First-principles data

crystal; space group; system; theory; remark; calculated band gap [eV]; lab value
M'-type yttrium orthotantalate; -; -; HSE06; -; 5.70; band gap 5.1 eV (powder, absorption edge and luminescence excitation)
SrSbNO₂; Ima2; -; revPBE0; -; 1.61; -
δ-AuSn; P6₃/mmc; +1% strain applied along the [0001] axis; MS2; -; 0.00; unstrained AuSn (B8_1, P63/mmc): band gap 0 eV (a metal, no gap)
Cs₂Cd₂SPo₂; C2/m; +3% strain applied along the [001] axis; PBEsol; -; 1.00; -
Mg7S2Se3Te2; R3m; -; DD-r2SCANH; -; 2.97; -
Hf₃S₄Te₂; C2/m; +2% (100) biaxial strain, out-of-plane dimension fixed; mBEEF; -; 0.00; -
Sn₂GeSi₅; P3m1; +1.6% (0001) biaxial strain, out-of-plane dimension fixed; HISS+SOC; doubtful; 0.29; -
HfZr₂MoN₄; I4/mmm; -; PBEsol; -; 0.00; -
Ba₂GaNbO₆; I4/mmm; at the lattice parameters of Sr₂GaNbO₆; rMGGAC; -; 4.08; -
Zn₄GaSi; Pmmm; -; HSE06; -; 0.00; -
SrSbN; P2₁/m; -; HSE06; -; 0.00; -
ScGaAlN₃; I4mm; -; PBE0; -; 2.73; -